First-principles data

crystal, symmetry, system, theory, theoretical smallest direct gap [eV], lab value
SrPbTi2O6 (strontium lead titanium oxide), #25, under biaxial strain of +2.4% in the (100) plane, WC, 2.147, -
NaCuSe (sodium copper selenide), #129, "uniaxial [110] strain of +2%, laterally clamped", hybrid DFT (HSE06), 1.205, -
Li4C2PN3, #38, under uniaxial strain of -1.2% in the [001] direction, HSE06@PBE, 2.911, -
WSSe, -, nanosheet, hybrid DFT (HSE06), 2.237, -
Y2AlGaO6 (yttrium aluminum gallium oxide), #146, -, HSE06@PBE, 5.191, -
α-SnS, -, -, hybrid DFT (HSE06), 1.507, "smallest direct gap = 1.29 eV (orthorhombic layered Pmcn, 300 K, polarised photoluminescence)"
LaScAl2O6 (lanthanum scandium aluminum oxide), #123, at 20 GPa, DFT (PBE), 2.603, -
SiGe, #6, -, optB86b-vdW, 0.285, -
CsNbF6, R-3, -1.5% uniaxial strain along [0001], GW (G0W0 from PBE), 9.684, -
GaAl6P7, R3m, -, revPBE, 2.212, -
AuAlAsI, #160, under biaxial strain of -0.8% in the (0001) plane, HSE06@PBE, 1.672, -
HfTiO4 (hafnium titanium oxide), #119, "+2% biaxial strain in (001), no Poisson relaxation", LDA+U, 2.706, -
SiO2, I-4m2, +1.5% biaxial strain in the (100) plane, HSE06@PBE, 7.464, "unstrained SiO2 (P42/mnm): optical gap = 8.75 eV (single crystal, 290 K, optical absorption threshold)"
Cs2Ge2Cl3Br3, #8, at 0.5 GPa, HSE06@PBE, 1.103, -
MgGe2Sn3O6, #99, -, HSE06@PBE, 2.753, -
wurtzite CdS, -, under biaxial strain of -0.8% in the (0001) plane, DFT (PBE), 1.099, "unstrained CdS (hexagonal, P63mc): band gap = 2.42 eV"
Cd2ZnTe3 (cadmium zinc telluride), #36, under biaxial strain of +2% in the (010) plane, DFT-LDA, 0.494, -
Ga5AlN6 (gallium aluminum nitride), #156, -, r²SCAN0, 4.212, -
InS (indium sulfide), #12, -, GW (G0W0 from LDA), 1.969, "InS (Pnnm): smallest direct gap = 2.45 eV (single crystal, 290 K, electroreflectance)"
CaLa2S4 (calcium lanthanum sulfide), #122, "+2% biaxial strain in (001), no Poisson relaxation", HSE06@PBE, 3.390, "unstrained CaLa2S4 (Th3P4 type, I-43d): band gap = 2.7 eV (powder)"
Ga3AlN4, Pm, +4.5% shear strain between [010] and [001], GW (G0W0 from PBE), 3.604, "Ga3AlN4 (alloy, P63mc): band gap = 3.95 eV (film, 106 nm, 300 K, spectroscopic ellipsometry)"
ScBN2, #39, in the unit cell of GaBN2, vdW-DF-C09, 1.036, -
HgGa2S4 (mercury gallium sulfide), #40, -, DFT (PBE), 0.662, HgGa2S4 (I-4): smallest direct gap = 2.84 eV
Y3InGa3AlN8, #6, under uniaxial strain of +1% in the [001] direction, revPBE, 1.682, -
Zr2GeSiO8, #143, under uniaxial strain of -1.5% in the [11-20] direction, HSE06@PBE, 6.289, -
Cs4SnO4 (cesium tin oxide), #15, -, HSE06@PBE, 3.891, -
Na3AsSe4, #217, -, GW (G0W0 from PBE), 1.657, -
La3TaO7 (lanthanum tantalum oxide), #65, "+1% biaxial strain in (001), no Poisson relaxation", HSE06@PBE, 5.492, "unstrained La3TaO7 (orthorhombic weberite, Cmcm): band gap = 4.6 eV"
W2Mo2S3Te5, #6, under uniaxial strain of +1.5% in the [100] direction, optB88-vdW, 0.681, -
Zn2SSe, P3m1, -, DFT (PBEsol), 1.414, -
PbZnS2 (lead zinc sulfide), #8, under biaxial strain of +1.5% in the (010) plane, DFT (PBEsol), 1.514, -
SrPbZr2O6 (strontium lead zirconium oxide), #25, -, HSE06@PBE, 4.907, -